Computed values

KBiSe2 (space group R-3m); hybrid DFT (HSE06); calculated direct band gap 2.11 eV; calculated Eg^SOC 1.18 eV [measured: optical gap = 1.09 eV (at room temperature, by diffuse reflectance, on a powder); KBiSe2 (alloy, Fm-3m): band gap = 0.84 eV (diffuse reflectance)]
K2SrBeI4Br2 (space group C2/c); hybrid DFT (HSE06); calculated direct band gap 4.84 eV; calculated Eg^SOC 4.59 eV
ordered In0.5Al0.5N (space group Pna21); hybrid DFT (HSE06); calculated direct band gap 2.81 eV [measured: In0.5Al0.5N (alloy, wurtzite, P63mc): optical gap = 2.56 eV (film, sputtered on sapphire, degenerate n-type 10^20-10^21 cm-3, Burstein-Moss shifted)]
Li2Be2AsP (space group P4/nmm); hybrid DFT (HSE06); calculated direct band gap 1.57 eV
K2SiC (space group Fd-3m); hybrid DFT (HSE06); calculated direct band gap 2.43 eV; theoretical density 1.48 g/cm^3; energy above the lowest-energy combination of other phases 335 meV atom⁻¹
CdZn2O3 (space group Cmc21); HSE06+D3; calculated direct band gap 1.90 eV; theoretical density 6.25 g/cm^3; energy above the lowest-energy combination of other phases 28 meV atom⁻¹
B6TeO12 (space group R-3); hybrid DFT (HSE06); calculated direct band gap 5.92 eV
Ba2HfTe4 (space group Pbam); hybrid DFT (HSE06); calculated direct band gap 1.05 eV
AlSb3O6 (space group P21); hybrid DFT (HSE06); calculated direct band gap 3.60 eV
Bi2GaAsTe6 (space group R-3); hybrid DFT (HSE06); calculated direct band gap 0.79 eV
CaMnAlF7 (space group P2/m); r2SCAN+U; calculated direct band gap 4.73 eV
LaAuSn (space group F-43m); DFT (r2SCAN); calculated direct band gap 0.35 eV
KNaMgGeO4 (space group Pca21); hybrid DFT (HSE06); calculated direct band gap 5.40 eV
CaAs2O6 (space group Pnma); hybrid DFT (HSE06); calculated direct band gap 3.49 eV
KPd2Se3 (space group P-3m1); hybrid DFT (HSE06); calculated direct band gap 1.29 eV
Ir2SnP2Te (space group Pc); hybrid DFT (HSE06); calculated direct band gap 0.54 eV; theoretical density 10.36 g/cm^3; energy above the lowest-energy combination of other phases 100 meV atom⁻¹